DFT results

Calculations on NbMoW2S3Se5 [Pm] with PBE+D3(BJ) yield a cell volume per atom of 19.2 A^3/atom. With DFT-r2SCAN, we obtain for Ta4NbC5 [C2/m] (remark: doubtful: it includes the strain energy of another functional's geometry) a formation energy per atom of -0.74 eV atom⁻¹. With DFT-PBEsol, we obtain for the Fe-Co compound Fe3Co2 [Fmmm] (remark: doubtful) a density of states N(E) averaged over approximately E_F ± 0.2 eV of 1.178 states/eV per atom. Calculations on Al5P2As3 [I-4m2] with PET-OMat-S (machine-learned potential) yield a G_Hill of 41.94 GPa, a modulus of elasticity (Hill average) of 105.5 GPa, a stiffness matrix element C11 of 137.2 GPa, a stiffness matrix element C12 of 27.81 GPa, a stiffness matrix element C13 of 53.24 GPa and a stiffness matrix element C33 of 110.8 GPa. Calculations on a (11-20) slab of CdZnSSe [R3m] (4.0 Å thick layer) with DFT-PBEsol yield a surface formation energy of 0.26 J m-2. With DFT-PBEsol, we obtain for a (100) slab of NbSiAs [P4/nmm] (6.9 Å thick layer) a surface formation energy of 2.12 J m-2. With DFT-PBE, we obtain for the (10-10) surface of alpha-NiS [P63/mmc] (9.0 Å film) a work function of 5.37 eV. With PBEsol+D3(BJ), we obtain for 1T-tin(IV) selenide [P-3m1] (remark: doubtful: it includes the strain energy of another functional's geometry) a formation energy per atom of -0.36 eV atom⁻¹. In experiments on it, the formation enthalpy is -124.7 kJ/mol (298 K). Calculations on elemental silicon [C2/m] with MACE-MPA-0 (machine-learned potential) yield a cell volume per atom of 21.2 A^3/atom. Experiment gives Si (Fd-3m) a volume of 20.02 Å³/atom (diffraction). Calculations on an As substitutional on Si (next to 2 Ge, 3 Si, 2 V and 3 W) in VW2Ge3Si3 [Cm] (1 of 9 replaced) with DFT-PBEsol yield a density of states N(E) averaged over approximately E_F ± 0.4 eV of 0.287 states/eV per atom. With PET-MAD-S 1.6 (machine-learned potential), we obtain for Ti3CN2 [P-3m1] a G_Hill of 165.9 GPa, a modulus of elasticity (Hill average) of 408.2 GPa, a stiffness matrix element C11 of 466.3 GPa, a stiffness matrix element C12 of 139.7 GPa, a stiffness matrix element C13 of 155.3 GPa and a stiffness matrix element C33 of 433.4 GPa. With DFT-PBE, we obtain for the (010) surface of InAlN2 [Pmc21] (17.4 Å film) a valence band maximum below the vacuum level of 5.06 eV. With DFT-PBEsol, we obtain for the tin silicide SnSi5 [Imm2] a bulk modulus of 82 GPa. Calculations on Zn substituting for Ga (next to 4 As) in Ga3As2Sb [I-4m2] (1 in 15) with DFT-PBE yield a substitutional energy of 0.48 eV. Calculations on W3MoSe6Te2 [Pm] with PET-OMat-S+D3(BJ) (machine-learned potential) yield a cell volume per atom of 21.2 A^3/atom. With LAK, we obtain for copper [Fm-3m] a density of states N(E) averaged over approximately E_F ± 0.4 eV of 0.311 states/eV per atom.